* Ag$_2$CrO$_2$ [P-3m1], (10-10) face, film thickness 5.0 Å: HSE12s maximum local spin moment 2.537 μB
* Sr2CuSi2O7 [P-421m]: GGA-PBEsol maximum local spin moment 0.622 μB
* tetragonal perovskite potassium manganese trifluoride [I4/mcm]: r2SCAN+rVV10 maximum local spin moment 4.369 μB; vs expt.: KMnF3 (Pnma): ordered moment = 4.8 μB (for Mn, give or take 0.2, at 10 K, by neutron diffraction, on a powder)
* Rb$_2$FeF$_5$ [P4/mmm]: GGA-PBEsol (remark: not the ground state) maximum local spin moment 4.143 μB; vs expt.: Rb2FeF5 (Pnma): ordered moment = 3.4 μB (for Fe, extrapolated to low temperature, non-collinear, neutron diffraction)
* InCdTiCl$_6$ [P312], (11-20) face, film thickness 6.6 Å: GGA-PBEsol maximum local spin moment 0.747 μB
* LaMn$_3$Ge$_2$ [P6$_3$/mmc], Cu$_{\mathrm{Mn}}$ center (7-fold site), with 16.7% copper: WC maximum local spin moment 3.278 μB
* Na2AuCoO4 [Amm2], (010) surface, 7.2 Å film: PBEsol+U (remark: not the ground state) maximum local spin moment 1.738 μB
* Rb$_3$NiO$_2$ [P4$_2$/mnm], (1 0 0) face, film thickness 9.3 Å: HSE maximum local spin moment 0.943 μB